Sr2SnTe3 [No. 12] was studied in mTASK, where its calculated E_g equals 2.3 eV.

LaPt2As2 [No. 139] was studied in HISS, where its calculated E_g equals 0.0 eV.

Hf6N2O [P-31m] (at 7.5 GPa) was studied in r2SCAN+rVV10, where its calculated E_g equals 0.0 eV.

MgWS4 [P2/c] (-4.5% biaxial strain in the (100) plane) was studied in DFT-PBEsol (remark: doubtful: the gap is so narrow that the bands may be crossed or inverted), where its calculated E_g equals 0.0 eV.

Within M06-SX, Sr3Sc4O9 [No. 148] is found to have a calculated E_g of 5.4 eV.

RuB [P63/mmc] was studied in HSEsol, where its calculated E_g equals 0.0 eV.

Within r2SCAN+D4, KAuC2 [No. 131] is found to have a calculated E_g of 2.2 eV.

wurtzite GaN [P63mc] (-1.2% uniaxial strain along [1-100]) was studied in B3LYP, where its calculated E_g equals 3.5 eV. In the lab, unstrained GaN (wurtzite, P63mc) shows a band gap of 3.4 eV (optical).

Within DD-PBE0+SOC, calcium tellurate [No. 13] is found to have a calculated E_g of 4.9 eV.

CdSnTeO6 [No. 149] was studied in DD-RSH-CAM, where its calculated E_g equals 4.9 eV.

Within HSE06+D3, Zr3SSe5 [No. 157] is found to have a calculated E_g of 1.1 eV.

BaZrN2 [No. 129] was studied in DFT-r2SCAN, where its calculated E_g equals 1.5 eV. In the lab, it shows a band gap of 1.97 eV (polycrystal, optical absorption edge).

ZnInAl3 [No. 8] was studied in DFT-HSE06, where its calculated E_g equals 0.0 eV.

CsCl-type ScZn was studied in r2SCAN+SOC, where its calculated E_g equals 0.0 eV.

ZrRhAl5 [No. 123] was studied in PBEsol+SOC, where its calculated E_g equals 0.0 eV.

ZnTiGa2 [No. 123] was studied in MS-B86bl, where its calculated E_g equals 0.0 eV.

Within HISS, KAg3ZrSe4 [No. 215] (+0.8% strain applied along the [110] axis) is found to have a calculated E_g of 2.4 eV.

C6N6O3 [No. 176] (pressurized to 1 GPa) was studied in HSE06+D3(BJ), where its calculated E_g equals 3.6 eV.

Ta2MoCO2 [Pm] (on the lattice of Ta2MoCN2) was studied in HISS, where its calculated E_g equals 0.0 eV.

Within WC, Sc2InGaN4 [No. 10] is found to have a calculated E_g of 1.5 eV.

Within DFT (LDA), cobalt monogermanide [No. 62] is found to have a calculated E_g of 0.0 eV. As measured, CoGe (P213) has a band gap of 0 eV (metallic, no gap).

Within SOGGA11, Fe5Pb [No. 164] is found to have a calculated E_g of 0.0 eV.

Within PBE0, Y3Sc2Ga2N7 [No. 166] (in the Y3Sc2Al2N7 lattice) is found to have a calculated E_g of 2.0 eV.

CoMo3 [No. 71] (+0.5% strain applied along the [001] axis) was studied in HISS, where its calculated E_g equals 0.0 eV.